Task: estimate the DFT (PBEsol) result for Ti2TaPd3Ge3 in No. 38.
Answer: cell volume per atom 15.3 Å3/atom

Task: estimate the rev-vdW-DF2 result for Sb incorporated on the Nb sublattice in NbWS3Te in No. 156 (sublattice concentration 1/4) (remark: doubtful: it includes the strain energy of another functional's geometry).
Answer: substitutional energy 3.45 eV

Q: What does RPBE+D3(BJ) give for a 2D sheet of tetradymite-type Bi2SeTe2 in No. 166 (2L)?
A: The EA is 4.51 eV.

Task: estimate the PBE+D3(BJ) result for Hf2Sn2Se7S in No. 8 (remark: doubtful).
Answer: CBM effective mass 0.48 m₀

Task: estimate the r2SCAN meta-GGA result for Cu6TeS2Se3 in No. 156.
Answer: average DOS within approximately ±0.4 eV of the Fermi level 0.334 states/eV per atom

Q: What does r2SCAN meta-GGA give for ZrHfN2 in No. 123?
A: The average DOS within approximately ±0.4 eV of the Fermi level is 0.294 states/eV per atom.

Q: What does PBE+D3 give for the (1 1 0) surface plane of halite (NaCl) (slab thickness = 6.0 Å)?
A: The calculated E_g is 4.01 eV.
Experimentally, bulk NaCl (NaCl type, Fm-3m) has a band gap of 8.5 eV.

Q: What does RPBE give for zinc-blende AlN (1 1 0) (slab thickness = 4.7 Å)?
A: The EA is 3.42 eV.
As measured, AlN (P63mc) has an electron affinity of 1.9 eV.

Q: What does DFT-LDA give for neutral W on the Te site (next to 3 Nb) in NbWTe4 in No. 187 (24 atoms per supercell)?
A: The average DOS within approximately ±0.4 eV of the Fermi level is 0.272 states/eV per atom.

Q: What does DFT (PBE) give for orthorhombic MnP?
A: The magnetization M is 0.70 μ_B/atom.
In the lab, it shows a saturation moment per atom of 0.6 μB (low-temperature saturation value).

Q: What does r2SCAN meta-GGA give for S substituting for As in K2Mg2SbAs in C2/c (1 in 4)?
A: The lattice parameter a is 9.393 Å, the b is 16.11 Å, the unit-cell parameter c is 6.648 Å, the mean dopant-site bond length (CN = 4) is 2.623 Å and the change in average atomic volume is 1.244 %.

Task: estimate the r2SCAN+rVV10 result for a 2D sheet of GeCrTe3 in No. 148 (number of layers: 1).
Answer: magnetization M 0.60 μ_B/atom

Q: What does DFT (PBE) give for MoWSeTe3 in No. 25 (remark: doubtful: it includes the strain energy of another functional's geometry)?
A: The formation energy per atom is -0.19 eV atom⁻¹.

Q: What does DFT (PBEsol) give for neutral interstitial Ge in Ti5Ge3 in No. 193 (32 atoms per supercell)?
A: The average DOS within approximately ±0.4 eV of the Fermi level is 0.671 states/eV per atom.

Q: What does DFT (PBE) give for Zr2CSn MAX phase (11-20) (slab thickness = 8.4 Å)?
A: The surface energy γ is 1.86 J m⁻².

Task: estimate the r2SCAN+rVV10 result for a sheet of CrOCl in Pmmn (1 layer).
Answer: nearest-neighbor distance averaged over all atoms 2.089 Å, out-of-plane distance between the outermost atoms 5.066 Å, lattice parameter a 3.180 Å and b 3.850 Å

Task: estimate the vdW-DF-cx result for Se incorporated on the As sublattice in InAs in No. 44 (+3% (110) epitaxial strain, dopant fraction 1/16).
Answer: calculated energy gap between occupied and unoccupied states 0.000 eV

Task: estimate the DFT-LDA result for CdI2-type HfS2.
Answer: calculated E_g 0.59 eV
Measurements on HfS2 (P-3m1) find a band gap of 1.99 eV (1T, CdI2-type, 300 K, optical absorption).

Q: What does DFT (PBE) give for ScCu in R-3m?
A: The c-axis resistivity scaling figure of merit (ρ_0λ) is 9.689 10⁻¹⁶ Ω m².

Task: estimate the revPBE result for InGa2P3 (0 1 0) in No. 44 (slab thickness = 11.8 Å) (remark: doubtful: it includes the strain energy of another functional's geometry).
Answer: surface energy γ 0.59 J m⁻²

Task: estimate the revPBE result for tetragonal HfO2 (1 0 0) (slab thickness = 9.0 Å).
Answer: calculated E_g 3.27 eV
When bulk HfO2 (monoclinic, P21/c) is measured, the band gap is 6.0 eV (approximate).

Q: What does DFT (PBEsol) give for rock-salt ZnO (0 0 1) in No. 225 (slab thickness = 10.7 Å)?
A: The VBM depth below vacuum is 5.16 eV.
When ZnO (P63mc) is measured, the ionisation energy is 7.92 eV.

Q: What does WC give for N incorporated on the O sublattice in ReO3-type WO3 (16.7% N-doped)?
A: The cell spin magnetic moment is 0.988 Bohr magnetons and the largest atomic spin magnetic moment is 0.253 Bohr magnetons.

Task: estimate the r2SCAN meta-GGA result for AlInGa4P4As2 (0 1 0) in No. 8 (slab thickness = 5.9 Å).
Answer: EA 5.09 eV